{"formula": "In3Na5O4", "sg": "C2/m", "xc": "MACE-MPA-0 (machine-learned potential)", "ΔEf [eV per atom]": -0.97}
{"formula": "Hf-Rh compound Hf2Rh", "sg": "#140", "case": "-1% biaxial strain in the (100) plane", "xc": "DFT (r2SCAN)", "cell length c [Å]": 5.606, "mass density [g/cc]": 13.24, "mean NN distance [Å]": 2.751, "shortest Rh nearest-neighbour distance [Å]": 2.751, "distance from Rh to its farthest first-shell neighbor [Å]": 2.803, "strain perpendicular to the (100) plane [%]": 1.472}
{"formula": "BaO6BrCl", "sg": "#9", "case": "+2.4% biaxial strain in the (010) plane, other dimensions held", "xc": "PBE+D3", "remark": "doubtful", "electron band mass [m_e]": 1.99}
{"formula": "Sr2ZrRuO6", "sg": "I4/m", "case": "-1.6% biaxial strain in the (100) plane", "xc": "DFT (PBEsol)", "density of states within about 0.2 eV of the Fermi energy [states/eV per atom]": 0.267, "spin polarization near the Fermi level [%]": -93.68, "largest on-site spin moment [μ_B]": 1.400}
{"formula": "Sb4S3Te3", "sg": "Immm", "xc": "revPBE+D3(BJ)", "remark": "doubtful: it includes the strain energy of another functional's geometry", "ΔEf [eV per atom]": -0.02}
{"formula": "GeSiO4", "sg": "C2", "case": "-1.5% uniaxial strain along [100]", "xc": "DFT (PBEsol)", "electron band mass [m_e]": 0.59}
{"formula": "molybdenum chromium nitride (Mo2CrN3)", "sg": "#167", "xc": "MACE-MPA-0 (machine-learned potential)", "elastic-constant Debye temperature TD [K]": 705.3}
{"formula": "scandium copper gallium oxide (ScCu3Ga2O6)", "sg": "#12", "xc": "DFT (PBEsol)", "compression modulus [GPa]": 158}
{"formula": "lead cadmium tin telluride (PbCdSnTe3)", "sg": "#8", "xc": "PET-OMat-S (machine-learned potential)", "ΔEf [eV per atom]": -0.33}
{"formula": "thallium gallium fluoride (TlGaF4)", "sg": "#119", "xc": "DFT-LDA", "ΔEf [eV per atom]": -2.39}
{"formula": "magnesium copper bismuth antimonide (Mg4CuBi2Sb3)", "sg": "#6", "xc": "PET-OMAD-S (machine-learned potential)", "ΔEf [eV per atom]": -0.05}
{"formula": "lanthanum scandium aluminum oxide (LaScAl2O6)", "sg": "#164", "xc": "MACE-MPA-0+D3(BJ) (machine-learned potential)", "isotropic shear modulus μ (Hill approximation) [GPa]": 63.44, "Hill Young's modulus EH [GPa]": 167.8, "C11 [GPa]": 194.4, "C12 [GPa]": 119.8, "C13 [GPa]": 138.4, "C33 [GPa]": 268.1}
{"formula": "wurtzite ZnS", "sg": "P63mc", "case": "started as wurtzite", "xc": "DFT (PBE)", "computed bandgap [eV]": 2.31, "measured": "band gap = 3.91 eV (2H, 2 K, gap at Gamma)"}
{"formula": "AlGaN2", "sg": "P3m1", "case": "-1% uniaxial strain along [1-100]", "xc": "DFT (PBE)", "minimum optical phonon frequency ω_min at the Γ point (imaginary modes negative) [1/cm]": 180.3, "direction-averaged optical dielectric constant": 5.175, "directionally averaged long-wavelength refractive index": 2.275, "measured": "Al0.5Ga0.5N (alloy, P63mc): electronic permittivity = 4.4 (film, in the basal plane, infrared ellipsometry)"}
{"formula": "tungsten molybdenum sulfide (WMo3S8)", "sg": "#187", "case": "-2.4% biaxial strain in the (0001) plane, other dimensions held", "xc": "GFN1-xTB (tight binding)", "remark": "doubtful: it relaxed to a cell whose proportions differ from the given one's by over 8%", "minimum optical phonon frequency ω_min at the Γ point (imaginary modes negative) [1/cm]": 16.73}
{"formula": "Cd3P2 (tricadmium diphosphide)", "sg": "#224", "xc": "DFT (r2SCAN)", "average volume per atom [Å3/atom]": 23.8, "measured": "volume = 22.25 Å³/atom (diffraction)"}